First-principles data

At the DFT-LDA level, Ga1 Lu2 O6 Sc1 in P$\bar{6}$m2 (+3% shear deformation between [11$\bar{2}$0] and [1$\bar{1}$00]) shows a calculated smallest direct gap of 2.823 eV. At the AM05 level, B1 Ni6 Si2 in P$\bar{6}$2m (+1.5% shear deformation between [1$\bar{1}$00] and [11$\bar{2}$0]) shows a mean density of states in a window of roughly ±0.2 eV centred on E$_{F}$ of 0.446 states/eV per atom. At the SevenNet-0 (machine-learned potential) level, Co1 Rh1 in P$\bar{3}$m1 shows a formation enthalpy of 0.07 eV/atom. At the RPBE level, NaC (sodium carbide) in I4$_{1}$/acd (biaxially strained by +2.25% in the (001) plane) shows a calculated smallest direct gap of 3.760 eV. In experiments on YVO4 (I41/amd), the optical gap is 4.0 eV (approximate absorption edge). According to DFT (PBEsol), wakefieldite (yttrium orthovanadate) has a calculated electronic band gap of 2.88 eV. According to DFT-LDA, As2SbTe2S in P-3m1 has a volume per atom of 24.0 Å^3/atom. According to MACE-MPA-0 (machine-learned potential), BaPbZr2O6 in Pmm2 (+1.5% biaxial strain in the (100) plane) has an E$_{strained}$ − E$_{unstrained}$ of 5.106 meV atom⁻¹ and an average in-plane normal stress (+ tensile, − compressive) of 3.340 GPa. Experimentally, unstrained CuCr2Se4 (Fd-3m) has a saturation moment per atom of 0.68 μB (5 K, magnetometry). According to DFT (PBEsol), spinel CuCr$_{2}$Se$_{4}$ (uniaxial strain ∥ [001]: +0.8%) has a net magnetization of 0.74 μB/atom. According to r2SCAN meta-GGA, Al1 As2 Ga1 in P3m1 (remark: doubtful: it includes the strain energy of another functional's geometry) has a formation enthalpy of -0.53 eV/atom. According to PET-OMAD-S+D3(BJ) (machine-learned potential), K$_{3}$SbS$_{4}$ (potassium thioantimonate) in R3c has a formation enthalpy of -1.03 eV/atom. In the lab, unstrained TiO2 (anatase, I41/amd) shows a refractive index of 2.55 (powder). In the lab, unstrained TiO2 (rutile, P42/mnm) shows an electronic permittivity of 7.37 (weighted mean over directions). According to DFT (PBEsol), TiO$_{2}$ (titanium dioxide) in Fd$\bar{3}$m (biaxially strained by -2.25% in the (110) plane) has an orientationally averaged electronic relative permittivity ε$_{r}$,∞ of 3.225 and a directionally averaged long-wavelength refractive index of 1.796. In experiments on LaTaO4 (Cmc21) at ambient pressure, the volume is 13.72 Å³/atom (diffraction). According to DFT (PBE), LaTaO4 in P-4m2 (at 4.5 GPa) has a volume per atom of 12.4 Å^3/atom.